First-principles data

HfCu3S4 (P-43m, cubic) (in the HfAg3S4 lattice) was studied in DFT (r2SCAN), where its mean distance to the nearest neighbour equals 2.445 Å and its mean distance from the Cu site to its 4 nearest neighbours equals 2.567 Å. Within DFT (PBEsol), HgAlInSe4 (I-4, tetragonal) (remark: doubtful) is found to have a static dielectric constant of 13. When SiC (R3m) at ambient pressure is measured, the volume is 10.33 Å³/atom (diffraction). SiC (Imm2) (at 8 GPa) was studied in hybrid DFT (HSE06), where its volume equals 11 Å³/atom. Ti8LiPtCu2 (C2/m, monoclinic) was studied in BEEF-vdW, where its formation energy equals -0.2 eV/atom. MgZn7S4O4 (Cm, monoclinic) was studied in DD-RSH-CAM, where its theoretical band gap equals 3.1 eV. Within PET-OMat-S (machine-learned potential), RbMg4Bi3 (P4/mmm, tetragonal) is found to have a formation energy of -0.3 eV/atom. SbNO (P32) was studied in GLLB-SC, where its theoretical band gap equals 2.6 eV. LaPtTe (P-6m2, hexagonal) was studied in AM05+SOC, where its volume equals 24 Å³/atom. CaLaRhPt (Amm2, orthorhombic) was studied in DFT (r2SCAN), where its volume equals 23 Å³/atom. Within PET-OMat-S (machine-learned potential), CoB (Pnma, orthorhombic) (remark: without LO-TO splitting) is found to have a highest zone-center phonon frequency of 696 cm-1. Within HSEsol, HfCo5 (Cmmm, orthorhombic) (remark: doubtful: the run may have ended in a false, metastable or unconverged electronic or spin state) is found to have a net magnetic moment of 1.2 μB/atom. Cu3NiAl8 (Pm-3m, cubic) (in the NiPt3Al8 lattice) was studied in DFT (PBEsol) (remark: doubtful), where its density of states within about 0.4 eV of the Fermi level equals 0.306 states/eV per atom. SrMgSn2Al (I-4m2, tetragonal) was studied in r2SCAN+SOC, where its density of states within about 0.2 eV of the Fermi level equals 0.302 states/eV per atom. Cd5Zn (P-6m2) was studied in optB86b-vdW, where its density of states within about 0.2 eV of the Fermi level equals 0.298 states/eV per atom. YScGa2N4 (P4mm, tetragonal) was studied in AM05 (remark: doubtful), where its mean electron effective mass equals 0.26 m_e. SrCaCo4Ge4 (Cmmm) was studied in DFT (PBEsol), where its bulk modulus equals 99 GPa. Within MACE-MPA-0 (machine-learned potential), BaAgSnSb (Cmcm, orthorhombic) is found to have a shear modulus (Hill average) of 15.61 GPa, a Young's modulus (Hill average) of 41.27 GPa, a Poisson's ratio (Hill average) of 0.322, a longitudinal speed of sound in a polycrystal of 3.019 km/s, a transverse speed of sound in a polycrystal of 1.546 km/s and an elastic Debye temperature of 164.3 K. In the lab, KZnF3 (Pm-3m) shows a = 4.056 Å and a density of 4.024 g/cm³ (cubic perovskite, 295 K, X-ray density). Within DFT (PBEsol), perovskite KZnF3 (Pm-3m) is found to have a lattice constant a of 4.049 Å, a density of 4.040 g/cm³, a mean distance to the nearest neighbour of 2.192 Å and a mean distance from Zn to its 6 nearest neighbours of 2.024 Å. Within DFT (PBEsol), Ti2TaLi (P4/mmm, tetragonal) (remark: doubtful: the cell is unstable against strain in DFT) is found to have an elastic constant C11 of 44.08 GPa, an elastic constant C12 of 83.60 GPa, an elastic constant C13 of 45.98 GPa, an elastic constant C33 of 41.42 GPa and an elastic constant C44 of 39.37 GPa. CaZnPtGe2 (I-4m2) was studied in hybrid DFT (HSE06), where its theoretical band gap equals 0.0 eV. Within DFT (PBEsol), PbHg3S4 (I-42m, tetragonal) is found to have a volume of 27 Å³/atom. Within DFT (PBEsol), AgPdGa (P-6m2) is found to have a bulk modulus of 136 GPa. L12 NiAu3 was studied in hybrid DFT (HSE06), where its density of states within about 0.2 eV of the Fermi level equals 0.362 states/eV per atom. Within PET-MAD-S 1.6 (machine-learned potential), In2AlGaP2Sb2 (Cm, monoclinic) (-0.8% (010) biaxial strain) (remark: without LO-TO splitting) is found to have a highest zone-center phonon frequency of 367 cm-1. Within PET-OMat-S (machine-learned potential), V3W2 (I4/mmm, tetragonal) is found to have an elastic constant C44 of 32.80 GPa, a Poisson's ratio (Hill average) of 0.400, a longitudinal speed of sound in a polycrystal of 4.848 km/s, a transverse speed of sound in a polycrystal of 1.981 km/s and an elastic Debye temperature of 274.1 K. Within hybrid DFT (HSE06), ScGe2SbSeS4 (Cm) is found to have a theoretical smallest direct gap of 1.250 eV. MgLu2GeO6 (R-3, rhombohedral) was studied in DFT (r2SCAN), where its lowest optical phonon at the zone centre (negative if imaginary) equals 93.02 cm⁻¹. RbKLiAs (P21/m, monoclinic) was studied in DFT (PBEsol), where its shear modulus (Hill average) equals 8.54 GPa, its Young's modulus (Hill average) equals 21.86 GPa, its Poisson's ratio (Hill average) equals 0.280, its longitudinal speed of sound in a polycrystal equals 3.187 km/s and its transverse speed of sound in a polycrystal equals 1.763 km/s. NaTaOCl4 (C2, monoclinic) was studied in MACE-MPA-0+D3(BJ) (machine-learned potential), where its shear modulus (Hill average) equals 11.89 GPa, its Young's modulus (Hill average) equals 30.69 GPa and its Poisson's ratio (Hill average) equals 0.291. Within DFT (r2SCAN), Sr2Sn4Te5S (C2/m) (remark: without LO-TO splitting) is found to have a highest zone-center phonon frequency of 223 cm-1. ordered WSi0.5Ge1.5 (C2, monoclinic) (in the Ti2SiGe3 lattice) was studied in vdW-DF3-opt2, where its density of states within about 0.2 eV of the Fermi level equals 0.394 states/eV per atom. SrZrSO6 (P312, trigonal) (shear strain of +2.4% between the [11-20] and [0001] directions) was studied in DFT (r2SCAN) (remark: without LO-TO splitting), where its highest zone-center phonon frequency equals 753 cm-1.